Simulation summary

| formula | symmetry | case | theory | remark | result | experimental value |
|---|---|---|---|---|---|---|
| 4H-SiC | - | -1% biaxial strain in the (11-20) plane | r²SCAN | - | lowest optical-branch frequency at the BZ center (negative for an imaginary mode) 199.4 cm⁻¹; lattice thermal conductivity at 300 K, averaged over x, y and z 455.4 W m-1 K-1; κph(300 K) perpendicular to the c axis 487.0 W m-1 K-1; lattice thermal conductivity in the c direction at 300 K 392.3 W m-1 K-1; average κL at 300 K (isotopically pure) 517.5 W m-1 K-1 | SiC (4H, P63mc): thermal conductivity 4.8 W/(cm K) (single crystal, 5e+15 carriers per cm³, in the basal plane, 298 K, n-type, steady-state temperature difference); unstrained SiC (4H, P63mc): thermal conductivity 5 W/(cm K), thermal conductivity 324 W/(m K) (single crystal, along c, 300 K, semi-insulating) |
| AlNbO₄ | I4̄m2 | - | r²SCAN | - | lowest optical-branch frequency at the BZ center (negative for an imaginary mode) 177.7 cm⁻¹; lattice thermal conductivity at 300 K, averaged over x, y and z 15.24 W m-1 K-1; κph(300 K) perpendicular to the c axis 17.75 W m-1 K-1; lattice thermal conductivity in the c direction at 300 K 10.23 W m-1 K-1; average κL at 300 K (isotopically pure) 15.25 W m-1 K-1 | AlNbO4 (C2/m): thermal conductivity 2 W/(m K) (polycrystal, 90.6% dense, 298 K, laser flash with DSC heat capacity) |
| LuInGa | P6̄m2 | - | PET-MAD-S 1.6 (machine-learned potential) | - | lowest optical-branch frequency at the BZ center (negative for an imaginary mode) -61.23 cm⁻¹ | - |
| TiOsIrAl | F4̄3m | - | r²SCAN | - | lowest optical-branch frequency at the BZ center (negative for an imaginary mode) 193.7 cm⁻¹ | - |
| CaZrN₂ | R3̄m | at 8 GPa | WC | - | lowest optical-branch frequency at the BZ center (negative for an imaginary mode) 172.1 cm⁻¹ | - |
| chalcopyrite LiInTe₂ | - | +0.8% biaxial strain in the (110) plane | r2SCAN+D3(BJ) | - | lowest optical-branch frequency at the BZ center (negative for an imaginary mode) 44.61 cm⁻¹; relative permittivity εr (electronic contribution, averaged over directions) 6.442; polarization-averaged long-wavelength refractive index 2.538 | - |
| TaAg2Ga3 | P4mm | on the lattice of TaAg2Al3 | MACE-MPA-0 (machine-learned potential) | - | lowest optical-branch frequency at the BZ center (negative for an imaginary mode) 37.41 cm⁻¹ | - |
| TiNb₂N | P4/nmm | on the lattice of HfNb2N | r²SCAN | - | lowest optical-branch frequency at the BZ center (negative for an imaginary mode) 79.01 cm⁻¹ | - |
| NaScOsH6 | F-43m | - | r²SCAN | - | lowest optical-branch frequency at the BZ center (negative for an imaginary mode) 164.6 cm⁻¹; relative permittivity εr (electronic contribution, averaged over directions) 5.765; polarization-averaged long-wavelength refractive index 2.401; ne − no 0.000 | - |
| MgIn2SnN4 | I-42m | - | HSE | - | lowest optical-branch frequency at the BZ center (negative for an imaginary mode) 141.2 cm⁻¹ | - |
| HfIrGe | P-6m2 | - | MACE-MPA-0 (machine-learned potential) | - | lowest optical-branch frequency at the BZ center (negative for an imaginary mode) 75.65 cm⁻¹ | - |
| LuMoO4Br | P-1 | +0.8% uniaxial strain along [001] | PET-OMAD-S (machine-learned potential) | - | lowest optical-branch frequency at the BZ center (negative for an imaginary mode) 45.56 cm⁻¹ | - |
| Cu₂ZnSiS₂Se₂ | Fmm2 | -2% biaxial strain in the (001) plane | GGA-PBEsol | - | lowest optical-branch frequency at the BZ center (negative for an imaginary mode) 68.84 cm⁻¹ | - |
| CdZn₄Se₄Te | R3m | at 0.5 GPa | Stillinger-Weber (force field) | - | lowest optical-branch frequency at the BZ center (negative for an imaginary mode) 36.86 cm⁻¹ | - |
| RbWF₆ | R3̄ | - | r²SCAN | doubtful: the cells may be in different spin or electronic states, so their differences needn't come from the stated change | lowest optical-branch frequency at the BZ center (negative for an imaginary mode) 76.82 cm⁻¹ | - |
| BeZnHgTe3 | Cc | - | GGA-PBEsol | - | lowest optical-branch frequency at the BZ center (negative for an imaginary mode) 31.72 cm⁻¹ | - |